Task: estimate the r²SCAN result for CrAsO4 (space group Cmcm).
Answer: E_f -1.77 eV atom⁻¹
Experiment gives CrAsO4 (phase not stated) a formation enthalpy of -1062.1 kJ/mol (298.15 K).

Task: estimate the r2SCAN+U result for Sr2MnRuO6 (space group P4/mcc).
Answer: magnetic moment per atom 0.00 μB/atom

Task: estimate the r²SCAN result for Cs2BiInF6 (space group Fm-3m).
Answer: E_f -2.57 eV atom⁻¹

Q: What does r²SCAN give for GdBiO3 (space group R-3)?
A: The magnetic moment per atom is 0.00 μB/atom.

Task: estimate the r2SCAN+rVV10 result for La3Ag3Bi4 (space group I-43d).
Answer: density ρ 9.44 g/cm³, ΔE vs. competing phases 38 meV/atom and cohesive energy (E_coh) 4.00 eV atom⁻¹

Q: What does PBE give for D022 niobium trialuminide?
A: The density ρ is 4.51 g/cm³, the ΔE vs. competing phases is -69 meV/atom, the cohesive energy (E_coh) is 4.74 eV atom⁻¹ and the D(EF) is 0.15 per eV per atom.
In experiments on NbAl3 (DO22, I4/mmm), the density is 4.5 g/cm³ (approximate).

Task: estimate the r²SCAN result for CaCr2O4 (space group Fd-3m).
Answer: magnetic moment per atom 0.00 μB/atom

Q: What does r2SCAN+rVV10 give for AgSrScTe3 (space group Cmcm)?
A: The E_f is -1.28 eV atom⁻¹.

Q: What does r²SCAN give for CoNi3Si2 (space group P-3m1)?
A: The maximum local moment m_max is 1.17 μ_B, the magnetisation μ0M is 0.00 T, the absolute spin polarisation at the Fermi level is 0.0 % and the magnetic energy difference ΔE = E_other − EFM (lowest-energy other order) is -7 meV per magnetic atom.

Task: estimate the PBE result for TmRhIn (space group P-62m).
Answer: cell volume per atom 20.9 Å^3/atom
In experiments on it, the volume is 20.44 Å³/atom (diffraction).

Q: What does r²SCAN give for ordered Rb0.5Li2.5Sb (space group R-3m)?
A: The E_f is -0.68 eV atom⁻¹.

Task: estimate the r²SCAN result for calcium molybdate (CaMoO4) (space group Cmcm).
Answer: cell volume per atom 16.5 Å^3/atom
In experiments on CaMoO4 (I41/a), the volume is 12.98 Å³/atom (diffraction).